Crystal; Space group; System; experiment; Theory; Remark; Result
γ-CuBr; F-43m; -; zone-centre TO phonon = 121 cm⁻¹ (zinc blende, 190 K, Raman); RPBE; -; TO phonon at Γ 95.1 cm⁻¹
Th2Cu3K3S7; Cmcm, no. 63; -; optical gap = 2.49 eV (at an unstated temperature, by optical spectroscopy); r2SCAN0; -; calculated band gap 3.30 eV
YAlO3; Pnma; -; -; r2SCAN0; -; "isotropic shear modulus 134 GPa; isotropic Young's modulus 334 GPa; isotropic Poisson's ratio 0.249; elastic constant C11 334 GPa; elastic constant C12 144 GPa; elastic constant C13 138 GPa"
Nd4InSbS9; P43212; on the r2SCAN structure; -; G0W0 from r2SCAN; 4f levels left out; calculated least direct gap 3.55 eV
double perovskite strontium yttrium tantalate; -; -; volume = 14.04 Å³/atom (293 K, diffraction); B3LYP; -; volume 14.4 Å³/atom
EuO; Fm-3m; -; a = 5.141 Å; r2SCANh; -; lattice constant a 5.080 Å
SrGa2O4; P21/c; -; static permittivity = 9.2 (ceramic, microwave frequency, sintered at 1275 C); r2SCAN+D3; -; static dielectric constant 9.7
LuCd4O10B3; Cm, no. 8; -; volume = 11.77 Å³/atom (293 K, diffraction); optB88-vdW; -; volume 11.9 Å³/atom
CsCl-type IrY; -; -; formation enthalpy = -132 kJ/mol (powder, direct synthesis calorimetry at 1473 K); BLYP; -; formation energy -1.00 eV/atom
chalcopyrite copper gallium diselenide; I-42d, no. 122; -; formation enthalpy = -316.6 kJ/mol; LAK; -; formation energy -0.61 eV/atom
Mn3B4; Immm, no. 71; -; ordered moment = 0.44 μB (powder, for Mn, Mn at 4(g) site, neutron diffraction); vdW-DF3-opt2; -; spin moment of Mn 1.59 μB
hcp scandium; P6_3/mmc, no. 194; -; volume = 24.97 Å³/atom (diffraction); rVV10; -; volume 24.3 Å³/atom
spinel ZnFe2O4; Fd-3m; -; C44 = 75.9 GPa (single crystal, 0 K, ultrasound velocity); HSE06; -; "elastic constant C33 259 GPa; elastic constant C44 101 GPa; elastic constant C66 101 GPa"
2H-zinc sulphide; -; -; volume = 19.81 Å³/atom (diffraction); vdW-DF-cx; -; volume 19.4 Å³/atom
θ-iron carbide; -; -; volume = 9.69 Å³/atom (280 K, diffraction); revTPSS; -; volume 9.2 Å³/atom
rock-salt barium selenide; Fm-3m, no. 225; -; refractive index = 2.268 (B1, at 589 nm); PBE+D3; of the electrons alone, at long wavelengths; "refractive index 2.31; birefringence 0.000"
wulfenite (PbMoO4); I41/a; on the r2SCAN structure; -; QSGW; -; calculated least direct gap 5.08 eV
rhenium tetraboride; P6_3/mmc, no. 194; -; -; PET-OMat, Reuss's bound at 300 K, on a structure that the potential relaxed and DFT didn't; -; bulk modulus 269 GPa
MnCu6La4S10; P-1, no. 2; -; volume = 19.36 Å³/atom (diffraction); rev-vdW-DF2; -; volume 19.1 Å³/atom
SmPO4; P21/c; -; b = 6.888 Å (diffraction, on the paper's own axes); B3LYP; -; "lattice constant a 6.425 Å; lattice constant b 6.963 Å; lattice constant c 8.111 Å; cell angle β 125.87 degrees"
Fe3Y; R-3m, no. 166; -; net moment = 1.22 μB/atom (at a low temperature); rVV10; -; magnetic moment 1.26 μB/atom
reedmergnerite (NaSi3BO8); -; -; -; PBE+D3; -; "elastic constant C33 114 GPa; elastic constant C44 56.2 GPa; elastic constant C66 36.7 GPa"
FeSb2O4; P4_2/mbc, no. 135; -; volume = 15.60 Å³/atom (diffraction); r2SCANh; -; volume 15.7 Å³/atom
rutile MnF2; P42/mnm; -; -; LDA; -; static dielectric constant 9.5